| Compound | Space group | Case | Functional | Remark | Result | measured |
|---|---|---|---|---|---|---|
| NbTi5N6 | P-3m1, No. 164 | - | DFT-PBE | - | density of states within about 0.4 eV of the Fermi level 0.441 states/eV per atom; shear modulus (Hill average) 181.3 GPa; Young's modulus (Hill average) 447.8 GPa; elastic constant C11 512.0 GPa; elastic constant C12 147.8 GPa; elastic constant C13 182.1 GPa | - |
| GaTe | - | neutral Ga-on-Te antisite in a sheet, 36-atom cell | hybrid DFT (HSE06) | doubtful | ionization energy 4.82 eV | - |
| Mo2Zr Laves phase | - | Ti replacing Zr (Ti_Zr), on 1 of 8 sublattice sites | SCAN | - | density of states within about 0.4 eV of the Fermi level 0.602 states/eV per atom | - |
| ZnLaPO | P4/nmm, No. 129 | Al replacing Zn (Al_Zn), ε_biaxial = -2.4%, strain plane (001) in the ordered-cell basis, doping level 1/8 | PW91 | doubtful: it includes the strain energy of another functional's geometry | substitution energy 0.37 eV | - |
| Co3Fe | - | thin (001)-oriented layer, approximately 8 Å thick, {111} in cubic notation, with copper replacing the outermost iron | DFT-PBEsol | - | magnetic moment 1.22 μB per atom | - |
| Ga8Se5S3 | P3m1 | - | hybrid DFT (HSE06) | - | computed widest gap near the Fermi level 1.915 eV; computed gap between filled and empty levels 1.915 eV | - |
| ScInAl2O6 | P-3m1 | - | SevenNet-l3i5 (machine-learned potential) | - | formation energy -2.77 eV per atom | - |
| Co2Mo | I41/amd, No. 141 | W replacing Mo (W_Mo), doped at 1 in 8, biaxially strained by -1.2% in the (001) plane | DFT-PBEsol | - | density of states within about 0.4 eV of the Fermi level 1.573 states/eV per atom; spin polarisation near the Fermi level -12.85 %; net spin moment of the cell 7.869 μB; largest spin moment on one atom 0.457 μB | - |
| purple plague (AuAl2) | - | - | DFT (r2SCAN) | - | volume 18.1 Å³ per atom | volume = 18.00 Å³/atom (diffraction) |
| Be4AgLi3P4 | I4mm, No. 107 | neutral P vacancy (V_P) (site 2 of 3), supercell of 24 atoms | RPBE | doubtful | net spin moment of the cell 0.216 μB; largest spin moment on one atom 0.017 μB | - |
| fluorite-type NbH2 | Fm-3m | neutral Nb vacancy, 24-atom cell | DFT-PBE | - | mean outward shift of the defect site's first shell of neighbours -0.040 Å; largest shift of a host atom 0.040 Å | - |
| Ca2SrBaF8 | P2/m, No. 10 | - | DFT-PBE | - | formation energy -4.18 eV per atom | - |
| MnSe2 | Pa-3 | (001) surface, 5.8 Å film | DFT-PBEsol | not the ground state; doubtful | work function 4.58 eV | - |
| GeSiO4 | P21, No. 4 | - | DFT (r2SCAN) | - | computed band gap 5.18 eV | - |
| Fe2CoNi | Pmmm | (110) surface, 6.2 Å film | DFT-PBE | - | work function 4.82 eV | - |
| Au3Cd | Pm-3m | - | PW91 | - | density of states within about 0.2 eV of the Fermi level 0.317 states/eV per atom | - |
| Ga2In3As3Sb2 | R3m, No. 160 | - | DFT-PBE | - | shear modulus (Hill average) 24.61 GPa; Young's modulus (Hill average) 62.61 GPa; elastic constant C11 81.06 GPa; elastic constant C12 29.68 GPa; elastic constant C13 24.19 GPa; elastic constant C33 93.72 GPa | - |
| NaCl-type thorium monoantimonide | - | (001) surface plane, d_slab = 18.9 Å | DFT (r2SCAN) | - | surface energy 0.65 J/m² | - |
| ZnMgO2 | P3m1, No. 156 | (11-20) surface plane, d_slab = 8.2 Å | BLYP | - | ionization energy 5.50 eV | - |
| NiCdSe2 | R3m, No. 160 | (11-20) surface plane, d_slab = 4.1 Å | DFT (r2SCAN) | - | density of states within about 0.2 eV of the Fermi level 0.450 states/eV per atom; spin polarisation near the Fermi level -6.48 %; largest spin moment on one atom 0.747 μB | - |
| NbTaC2 | R-3m, No. 166 | neutral Ta-on-Nb antisite defect (Ta_Nb), supercell of 28 atoms | DFT-PBEsol | - | density of states within about 0.4 eV of the Fermi level 0.332 states/eV per atom | - |
| AlGa2As3 | P3m1, No. 156 | (11-20) surface plane, d_slab = 8.1 Å | PBE+D3(BJ) | - | ionization energy 5.10 eV | - |
| rhombohedral germanium monoselenide | - | - | DFT (LDA) | - | volume 21.2 Å³ per atom | GeSe (Pnma): volume = 22.91 Å³/atom (diffraction) |
| AlSb | F-43m | (110) surface, 17.5 Å film | DFT-PBEsol | - | electron affinity 4.27 eV | electron affinity = 3.65 eV (single crystal, (110) face, photoelectric threshold minus gap) |
| GeSiN2O | Cm, No. 8 | (010) surface plane, d_slab = 9.0 Å | PET-OMAD-S (machine-learned potential) | - | surface energy 1.90 J/m² | - |
| PtSnHfSe6 | P3m1, No. 156 | neutral Hf vacancy (V_Hf), relative to the pure elements, supercell of 36 atoms | PBE+D3(BJ) | - | formation energy 6.26 eV | - |
| BiSbSe2Te | R3m, No. 160 | - | PBE+D3(BJ) | without LO-TO splitting | highest zone-center phonon 181 cm⁻¹ | highest zone-centre phonon = 186.6 cm⁻¹ (5 K, polarised Raman scattering) |
| BiY2SbO7 | Imma, No. 74 | - | DFT-PBE | - | formation energy -2.39 eV per atom | - |
| CdZn3Mg2O6 | Cm, No. 8 | - | DFT-PBEsol | - | shear modulus (Hill average) 36.07 GPa; Young's modulus (Hill average) 98.83 GPa; highest zone-centre vibration of the computed cell 579.1 cm⁻¹; energy of mixing from MgZn2O3 and MgCd2O3 in the P3m1 structure 11.54 meV/atom; Poisson's ratio (Hill average) 0.370; longitudinal speed of sound in a polycrystal 5.895 km/s | - |
| copper diphosphide | P21/c, No. 14 | neutral Cu interstitial (Cu_i), 24-atom supercell, P-rich conditions | r2SCAN+D3(BJ) | doubtful: it includes the strain energy of another functional's geometry | formation energy 2.21 eV | - |
| ZrHf3C2N2 | Pm, No. 6 | neutral N vacancy (V_N) (next to 4 Hf and 2 Zr), supercell of 32 atoms | DFT-PBEsol | - | density of states within about 0.4 eV of the Fermi level 0.233 states/eV per atom | - |
| cesium chloride | Pm-3m, No. 221 | (110) surface plane, d_slab = 8.4 Å | DFT (LDA) | - | electron affinity 1.22 eV | - |